DFT results

With DFT-PBEsol, we obtain for SnGe (space group F-43m) an arithmetic mean of the Voigt and Reuss shear moduli of 28.09 GPa, an E_VRH of 69.85 GPa, a C11 of 72.32 GPa, a C12 of 31.91 GPa and a C44 of 35.02 GPa. With DFT-PBEsol, we obtain for anatase-type SnO2 (space group I4_1/amd) (biaxially strained by +2.4% in the (001) plane, cell otherwise fixed) a frequency of the lowest Γ-point optical mode (negative values denote imaginary frequencies) of 135.1 cm^-1, a mean high-frequency relative permittivity of 4.444 and an orientationally averaged refractive index in the long-wavelength limit of 2.108. Experimentally, unstrained SnO2 (P42/mnm) has an electronic permittivity of 4.1 (approximate value). Experimentally, unstrained SnO2 (rutile, P42/mnm) has a refractive index of 2 (approximate). With DFT-PBE, we obtain for orthorhombic TiHfSiGe (space group Pmm2) an E_f of -0.46 eV/atom. Calculations on tetragonal In5PAs4 (space group I-4m2) with DFT-HSE06 yield a computed E_g^dir of 0.304 eV. With SevenNet-l3i5 (machine-learned potential), we obtain for HfZr2Ti2N5 (space group R-3m) (-0.8% biaxial strain in the (0001) plane) a V/N of 11.1 Å³ per atom. With PET-OMAD-S (machine-learned potential), we obtain for HfO2 (space group Pca21) an arithmetic mean of the Voigt and Reuss shear moduli of 112.6 GPa, an E_VRH of 287.9 GPa and an energy relative to the P21/c phase of 22.67 meV/atom. Measurements on HfO2 (P21/c) find a shear modulus of 109.2 GPa (powder, sonic resonance at room temperature). Measurements on HfO2 (monoclinic, P21/c) find a Young's modulus of 240 GPa (298 K). Calculations on monoclinic SnZrS4 (space group P2/m) (uniaxially strained by -2% along [001]) with r2SCAN+rVV10 yield a computed E_g^dir of 0.917 eV. With DFT-r2SCAN, we obtain for a nanosheet of TaSSe (constrained to the MoSSe lattice) a DOS within ~0.2 eV of E_F of 0.770 states/eV per atom. Calculations on Heusler FeCo2In (space group Fm-3m) (at 3 GPa) with PET-OMat-S (machine-learned potential) (remark: without LO-TO splitting) yield a highest-frequency Γ mode without LO–TO splitting of 240 cm^-1. With HSE06@PBE, we obtain for tetragonal LaOI (space group P4/nmm) a computed E_g^dir of 5.053 eV. Experimentally, it has a band gap of 4.82 eV (powder, diffuse reflectance). Calculations on Cu2ZnO4 (space group I41/amd) with DFT-HSE06 yield a computed E_g of 2.26 eV. With DFT-PBEsol, we obtain for YCrAsS (space group P4/nmm) (on the lattice of LaCrAsS) a total magnetic moment per atom of 0.00 μB/atom. Calculations on trigonal InCuNi (space group P3m1) with DFT-PBE yield an E_f of 0.06 eV/atom. With DFT (LDA), we obtain for orthorhombic Nb3Hf2 (space group Fmmm) (biaxial ε_∥ = +0.75%, (100) plane) a DOS within ~0.2 eV of E_F of 1.592 states/eV per atom. Calculations on tetragonal BeSeO4 (space group I-4) with DFT-PBEsol (remark: without LO-TO splitting) yield a highest-frequency Γ mode without LO–TO splitting of 866 cm^-1. Calculations on hexagonal Sr2Ag2AsPb (space group P-6m2) with DFT-PBEsol yield an E_f of -0.54 eV/atom. With PET-OMAD-S (machine-learned potential), we obtain for L12 Co3Nb (7.5 GPa) an arithmetic mean of the Voigt and Reuss shear moduli of 148.4 GPa, an E_VRH of 379.1 GPa, a C11 of 425.4 GPa, a C12 of 213.0 GPa, a C44 of 185.7 GPa and a ν (Hill average) of 0.277. With DFT-PBE, we obtain for rhombohedral Os2LiNa2O6 (space group R-3) a total magnetic moment per atom of 0.07 μB/atom. Calculations on orthorhombic HgMg3STe3 (space group Pmm2) (uniaxially strained by +0.5% along [100]) with DFT-PBEsol yield a reciprocal of the direction-averaged inverse hole effective mass of 0.314 m0, an E_strain of 0.087 meV/atom and a stress along the uniaxial loading direction (positive for tension) of 0.179 GPa. With DFT-PBE, we obtain for hcp Au (space group P63/mmc) (+1% biaxial strain in the (11-20) plane, other dimensions held) a frequency of the lowest Γ-point optical mode (negative values denote imaginary frequencies) of 32.50 cm^-1. Calculations on tetragonal CaSe2 (space group I4/mmm) (uniaxially strained by +1% along [001]) with PET-MAD-S 1.6+D3(BJ) (machine-learned potential) (remark: without LO-TO splitting) yield a highest-frequency Γ mode without LO–TO splitting of 246 cm^-1. With DFT-r2SCAN, we obtain for orthorhombic Tl5Th3 (space group Cmcm) a DOS within ~0.4 eV of E_F of 0.553 states/eV per atom. Calculations on TiNiCu2Al8 (space group P422) (+1.2% biaxial strain in the (110) plane) with DFT-PBEsol yield a V/N of 15.3 Å³ per atom. Calculations on zincblende GaN (space group F-43m) (2 GPa) with GW (G₀W₀@PBE) yield a computed E_g of 2.83 eV. Measurements on GaN (zincblende, F-43m) at ambient pressure find a band gap of 3.3 eV (0 K, direct).